Ag$_{4}$GdLi$_{3}$ (space group Im$\bar{3}$m) by LAK → calculated bandgap energy 0.00 eV
CaI$_{2}$ (space group Pnnm), (001) surface plane, thickness t = 4.5 Å by r2SCAN → conduction band minimum below the vacuum level 2.35 eV
Si3GeSn2 (space group Imm2) by MACE-MPA-0 (machine-learned potential) → volume 25.4 A^3/atom
elpasolite CoNaRb$_{2}$F$_{6}$, (110) surface plane, thickness t = 6.1 Å by PBE+U → E$_{vac}$ − E$_{VBM}$ 7.10 eV
Cd$_{5}$MgS$_{3}$Te$_{3}$ (space group Pm) by LDA → calculated widest band gap in the vicinity of the Fermi level 0.362 eV, calculated electronic gap between occupied and empty levels 0.362 eV
Zn, (10-10) film, ≈11 Å thick, Zn → In substitution at the outermost Zn sites by PBEsol → WF 3.71 eV
NbTa$_{2}$N$_{3}$ (space group P3), neutral nitrogen vacancy (V$_{\mathrm{N}}$) (next to 2 Nb and 3 Ta), 36-site supercell, all Δμ = 0 relative to the elemental phases by r2SCAN → defect formation enthalpy ΔH$_{f}$ 3.60 eV
NiPtV (space group Pmmm), (110) surface plane, thickness t = 6.4 Å by PBEsol → calculated bandgap energy 0.00 eV
InBGa$_{4}$Al$_{6}$Sb$_{12}$ (space group Cm) by PW91 (remark: doubtful: it includes the strain energy of another functional's geometry) → InGa$_{2}$Al$_{3}$Sb$_{6}$–BGa$_{2}$Al$_{3}$Sb$_{6}$ mixing energy (Cm endmembers as reference) 3.590 meV/atom
CdP$_{2}$ (space group Pna2$_{1}$), (010) surface plane, thickness t = 8.2 Å by r2SCAN → conduction band minimum below the vacuum level 4.11 eV
PbCO$_{3}$, (010) film, ≈8 Å thick, O → S substitution at the outermost O sites by HSE06@PBE → calculated min. direct gap 3.317 eV
MoWS$_{2}$Se$_{2}$ (space group P$\bar{6}$m2), molybdenum-site chromium (Cr$_{\mathrm{Mo}}$), site fraction 1/4 by PBE (remark: doubtful: it includes the strain energy of another functional's geometry) → substitution energy E$_{sub}$ 0.99 eV
YSi$_{2}$ (space group P6/mmm), (11$\bar{2}$0) surface plane, thickness t = 8.1 Å by WC (remark: doubtful) → density of states within about 0.2 eV of the Fermi energy 0.299 states/eV per atom
Sb4S3Se3 (space group Pmn21), sheet, 2 layers by r2SCAN+D3(BJ) → calculated bandgap energy 1.22 eV [experimental value: Sb4S3Se3 (alloy, Pnma): band gap 1.33 eV (nanostructure, optical absorption)]
AlB$_{2}$N$_{2}$P (space group Imm2), neutral phosphorus vacancy (V$_{\mathrm{P}}$), 30-atom supercell by PBE → density of states within about 0.4 eV of the Fermi energy 0.120 states/eV per atom
BiAu$_{3}$ (space group Pmmn) by PBE+D4 (remark: doubtful: it includes the strain energy of another functional's geometry) → formation energy from the elements 0.02 eV atom⁻¹